DFT results

| Compound | Symmetry | System | Functional | Calculated band gap [eV] | measured |
|---|---|---|---|---|---|
| Nb2AlC MAX phase | P63/mmc | (11-20) surface, 7.8 Å film | PBEsol | 0.00 | bulk Nb2AlC (P63/mmc): band gap = 0 eV (a metal, no gap) |